In the lab, GaP (F-43m) shows a static permittivity of 11.1 (zincblende, 300 K). PBEsol+D3(BJ) predicts that GaP (gallium(III) phosphide) has a static εr of 12.3. DFT (PBE) gives ordered Al0.75In0.25P (P-43m) (lattice parameters set to Al3InAs4 values) a static εr of 12.7. Measurements on unstrained ZnSe (zincblende, F-43m) find a static permittivity of 9.2. DFT (PBE) predicts that ZnSe (zinc(II) selenide) (under biaxial strain of -0.5% in the (001) plane) (remark: doubtful) has a static εr of 10.8. When unstrained ZnCO3 (R-3c) is measured, the static permittivity is 9.58 (powder, coaxial line at 900 MHz). DFT (PBEsol) gives calcite-type zinc carbonate (under biaxial strain of +1.6% in the (0001) plane) a static εr of 11.1. When unstrained ZrO2 (tetragonal, P42/nmc) is measured, the static permittivity is 26 (ceramic, 298 K, at 100 kHz). DFT (PBEsol) predicts that tetragonal zirconium oxide (+3.6% strain along the [110] axis, no transverse cell relaxation) has a static εr of 176.4. DFT (PBE) predicts that Ba2NF (P-3m1) (+4.5% biaxial strain in the (0001) plane) has a static εr of 36.8. DFT (PBEsol) predicts that Zn2MgO3 (Imm2) (+2.4% [001] uniaxial strain) has a static εr of 8.2. DFT (PBEsol) predicts that ordered Ga0.5Al0.5P (P-4m2) (-1.5% [100] uniaxial strain) has a static εr of 11.6. DFT (PBE) predicts that SnSi2C3 (P3m1) has a static εr of 11.6. PBE+D3(BJ) predicts that AlInO3 (R3m) (lattice parameters set to GaAlO3 values) (remark: doubtful) has a static εr of 20.0. DFT (PBEsol) predicts that B5P3As2 (R3m) (+3% strain along the [0001] axis, no transverse cell relaxation) has a static εr of 9.8. DFT (PBEsol) predicts that PbSb2O6 (P-31m) has a static εr of 16.2.